Simulation summary

trigonal Zr$_{10}$ON$_{10}$ (P3m1, no. 156)
functional: r2SCAN meta-GGA
average surface energy of the equilibrium crystal shape: 0.48 J/m^2
relative area of the most exposed facet family in the Wulff construction: 83 %
flatness of the equilibrium crystal shape: 9.19
elongation of the Wulff shape: 1
sphericity of the Wulff shape: 0.45

orthorhombic La$_{2}$Si$_{3}$(013) slab (Imm2, no. 44)
functional: r2SCAN meta-GGA
surface energy: 0.73 J/m^2

cubic TaFeOsAl (F-43m, no. 216), neutral Fe-site vacancy
functional: r2SCAN meta-GGA
change in total cell magnetization due to one vacancy: 0.00 Bohr magnetons

stillwellite-type BaBPO$_{5}$(10-10) slab
functional: r2SCAN meta-GGA
surface energy: 0.54 J/m^2

CaTh4(AsO4)6 (C2)
functional: r2SCAN meta-GGA
magnetic moment: 0.00 μ_B/atom

rhombohedral Hf$_{3}$Sn$_{2}$C$_{2}$ (R-3m, no. 166)
functional: r2SCAN meta-GGA
mass density: 11.08 g/cm^3
cohesive energy (E$_{coh}$): 6.56 eV atom⁻¹
density of states at the Fermi level: 0.252 per eV per atom

rhombohedral AgFe(CO$_{3}$)(SeO$_{3}$) (R3, no. 146)
functional: r2SCAN+U
atomic volume: 11.9 Å³/atom

rhombohedral YRh$_{3}$(10-14) slab (R-3m, no. 166)
functional: r2SCAN meta-GGA
work function φ: 3.44 eV

hexagonal NbPtAl(0001) slab (P6$_{3}$/mmc, no. 194)
functional: r2SCAN meta-GGA
surface energy: 1.60 J/m^2

monoclinic LiAl$_{5}$Sb$_{4}$Te$_{2}$ (C2, no. 5)
functional: HSE06 hybrid DFT
computed smallest direct band-gap energy E$_{g}$,dir: 1.86 eV
computed band gap with SOC: 1.64 eV

monoclinic TiAs$_{2}$O$_{7}$ (C2/c, no. 15)
functional: r2SCAN meta-GGA
atomic volume: 12.6 Å³/atom
experiment: volume 12.46 Å³/atom (298 K, diffraction)

N-phase NaNbO$_{3}$
functional: r2SCAN+rVV10
mass density: 4.60 g/cm^3
energy relative to competing phases: -51 meV atom⁻¹
cohesive energy (E$_{coh}$): 6.07 eV atom⁻¹
experiment: NaNbO3 (Pbcm): density 4.57 g/cm³ (theoretical (X-ray) density)

orthorhombic NiRu$_{7}$B$_{16}$ (Imm2, no. 44)
functional: r2SCAN meta-GGA
modulus of rigidity (G): 170 GPa
Young's modulus: 425 GPa

tetragonal CuMg$_{2}$GaSe$_{4}$ (I-42m, no. 121)
functional: r2SCAN meta-GGA
mass density: 4.30 g/cm^3
energy relative to competing phases: 30 meV atom⁻¹
cohesive energy (E$_{coh}$): 3.53 eV atom⁻¹

orthorhombic Ac$_{3}$Sc$_{2}$AsS$_{6}$ (Cmc2$_{1}$, no. 36)
functional: r2SCAN+rVV10
atomic volume: 25.9 Å³/atom

triclinic Rb$_{11}$Cu$_{4}$Nb$_{5}$Te$_{20}$ (P1, no. 1)
functional: r2SCAN+rVV10
energy relative to competing phases: 24 meV atom⁻¹

triclinic Ga$_{24}$NbB$_{7}$N$_{32}$ (P1, no. 1)
functional: r2SCAN meta-GGA
electronic dielectric permittivity ε$_{el}$ (r2SCAN meta-GGA): 5.83

LaP3O9 (C2221)
functional: r2SCAN meta-GGA
modulus of rigidity (G): 26 GPa
Young's modulus: 70 GPa

Ni2Sn4Te (R-3m)
functional: r2SCAN meta-GGA
atomic volume: 22.9 Å³/atom

RaLa3Ga4 (Pmmn)
functional: r2SCAN+rVV10
remark: the magnetic order is undecided
maximum magnetic moment on an individual atom: 0.12 Bohr magnetons
saturation magnetisation μ_0M_s: 0.04 T
magnitude of the spin polarisation P at the Fermi energy: 0.00 %

Y4Ni2GaGe4 (C2/m)
functional: r2SCAN meta-GGA
enthalpy of formation: -0.84 eV atom⁻¹

Ba6Ti5OS15 (C2221)
functional: r2SCAN meta-GGA
modulus of rigidity (G): 27 GPa
Young's modulus: 69 GPa

Rb2ScHfO3N (Pmm2)
functional: r2SCAN+rVV10
computed electronic band gap: 2.92 eV

Ba2Sr2ZnSc2HfO8Te2 (I-4m2), N on O's site
functional: r2SCAN, against HSE06's band edges
dopant acceptor level above the VBM: 0.27 eV
energy separation between the deepest defect level and the nearest band edge: 0.27 eV